DFT results

NiPdCaP2 (space group I-4m2, #119), +2.4% axial strain in the [001] direction
functional: HSE06
DOS near EF (about ±0.2 eV): 0.328 states/eV per atom
strain energy Es: 5.046 meV/atom
σ (uniaxial, tension positive): 4.329 GPa

B2 cobalt monosilicide, [001]–[110] shear strain: +4.5%
functional: PET-OMat-S (machine-learned potential)
remark: without LO-TO splitting
highest Γ-point phonon frequency: 314 1/cm
experiment: unstrained CoSi (B20 cubic, P213): highest zone-centre phonon 423.4 cm⁻¹ (single crystal, 40 K, inelastic neutron scattering)

HfBaAs2O8 (space group C2/m, #12)
functional: GW (G0W0@HSE06)
calculated band gap: 7.26 eV

Zr5HfC3N3 (space group P3m1, #156)
functional: LDA
DOS near EF (about ±0.4 eV): 0.261 states/eV per atom

V2ZrC (space group Cmcm, #63)
functional: HSE06
enthalpy of formation: -0.42 eV atom⁻¹

ReNb3S8 (space group R3m, #160)
functional: r²SCAN
average electron effective mass: 1.43 m_e

Zn2SrP2 (space group P-3m1, #164)
functional: rev-vdW-DF2
average volume per atom: 20.7 Å^3/atom

MgSr2Ba (space group P4mm, #99)
functional: r²SCAN
enthalpy of formation: -0.03 eV atom⁻¹

Ga4AsP3 (space group I-42m, #121)
functional: r2SCAN-L
average volume per atom: 20.8 Å^3/atom

Pb2Hg3Cs2S8 (space group P-1, #2)
functional: MACE-MPA-0 (machine-learned potential)
enthalpy of formation: -0.36 eV atom⁻¹

VWGeSi3 (space group Cm, #8)
functional: PBEsol
incompressibility: 197 GPa

Ga4B2As3Sb3 (space group P3m1, #156), +0.5% (0001) biaxial strain
functional: rSCAN
average volume per atom: 22.9 Å^3/atom